Simulation summary

## As4 C5 (R3c, rhombohedral)
r2SCAN+D3(BJ) results
remark: doubtful
CBM effective mass: 3.00 m_0

## zinc-blende InBi
TPSS results
mean atomic volume: 39.5 Å^3/atom
expt.: InBi (P4/nmm): volume = 29.88 Å³/atom (diffraction)

## In2 Mg1 O4 (Cmcm, orthorhombic)
r2SCAN0 results
calculated Eg (direct): 4.448 eV

## Ca1 I6 Rb1 Sb1 (P312, trigonal)
hybrid DFT (HSE06) results
calculated bandgap: 3.28 eV

## In2 N4 Sc1 Y1 (R3m, rhombohedral), -3% uniaxial strain along [0001]
DFT (LDA) results
calculated bandgap: 1.13 eV

## In1 Sb3 Se1 Te5 (Pm, monoclinic)
B1WC results
calculated Eg (direct): 0.933 eV

## Li1 Nb1 O3 (P4mm, tetragonal)
G0W0+BSE results
lowest direct exciton binding energy: 0.655 eV
spectral position of the lowest-energy bright exciton: 3.762 eV
refractive index at 589 nm including excitonic effects: 2.176
expt.: Li1 Nb1 O3 (R3c): refractive index = 2.29 (at 600 nm)

## Cd4MgS4Se (R3m)
hybrid DFT (HSE06) results
mean atomic volume: 25.6 Å^3/atom

## BaSe3 (P-421m), at 0.5 GPa
PET-MAD-S 1.6 (machine-learned potential) results
directionally averaged lattice thermal conductivity κL at 300 K: 1.008 W/m·K
lattice contribution to the thermal conductivity normal to the c axis at 300 K: 1.017 W/m·K
c-axis κ_lat at 300 K: 0.988 W/m·K
Tr(κL)/3 at 300 K with zero isotopic mass variance: 1.012 W/m·K
expt.: BaSe3 (P-421m) at ambient pressure: thermal conductivity = 1.07 W/(m K) (polycrystal, 295 K, total thermal conductivity of a semiconductor)

## Al2 Ba2 O5 (C2/m, monoclinic)
EV93 results
remark: doubtful
reciprocal of the direction-averaged inverse hole effective mass: 3.052 m_0

## Cl8 Hf1 Th1 (I-4m2, tetragonal)
r2SCAN+D3(BJ)+SOC results
remark: doubtful: it includes the strain energy of another functional's geometry
formation energy from the elements: -2.29 eV/atom

## Cu1 N1 O3 (R-3c, rhombohedral)
DFT (PBEsol) results
mean atomic volume: 9.7 Å^3/atom

## Cu2GaSbSe4 (I-42m)
DFT (PBEsol) results
remark: doubtful: the cell is unstable against strain in DFT
C11: 79.86 GPa
C12: 62.14 GPa
C13: 54.52 GPa
C33: 69.30 GPa
C44: -27.51 GPa

## Al3 Ga2 Ta1 (P-4m2, tetragonal)
DFT (LDA) results
D(E) averaged from about 0.2 eV below to about 0.2 eV above EF: 0.448 states/eV per atom

## Ga2NP (P-4m2)
DFT (r2SCAN) results
remark: without LO-TO splitting
highest phonon wavenumber at q = 0 (without LO–TO splitting): 551 cm⁻¹

## Li2Al2Se3Te (C2)
DFT (r2SCAN) results
formation energy from the elements: -1.15 eV/atom

## SrAgF4 (I4/mcm)
SevenNet-l3i5 (machine-learned potential) results
formation energy from the elements: -2.59 eV/atom

## In1 Sb2 Te1 (P-1, triclinic)
DFT (PBEsol) results
minimum optical phonon frequency ω_min at the Γ point (imaginary modes negative): 35.55 cm⁻¹

## C2 Ca1 Mg1 N4 (P2/m, monoclinic)
DFT (PBEsol) results
directionally averaged lattice thermal conductivity κL at 300 K: 9.933 W/m·K
Tr(κL)/3 at 300 K with zero isotopic mass variance: 10.03 W/m·K

## ordered Cd0.6Zn0.4Te (R3m, rhombohedral)
HSEsol results
calculated Eg (direct): 1.607 eV
expt.: Cd0.6Zn0.4Te (alloy, F-43m): band gap = 1.84 eV (film, 4.5 K, exciton photoluminescence plus binding energy)

## Ti2TaCd (Fm-3m)
MACE-MPA-0 (machine-learned potential) results
K0: 118 GPa

## ordered Sr0.25Ca0.75RhSn (I4mm, tetragonal)
DFT (PBEsol) results
formation energy from the elements: -0.67 eV/atom

## Te1 Zn1 (P6422, hexagonal), -2.4% uniaxial strain along [1-100], other dimensions held
evGW0@r2SCAN results
calculated Eg (direct): 1.716 eV
expt.: unstrained Te1 Zn1 (sphalerite, F-43m): band gap = 2.2 eV

## Ac1 As4 K2 La1 Li4 (C2/m, monoclinic), -0.5% biaxial strain in the (001) plane
hybrid DFT (HSE06) results
calculated Eg (direct): 1.495 eV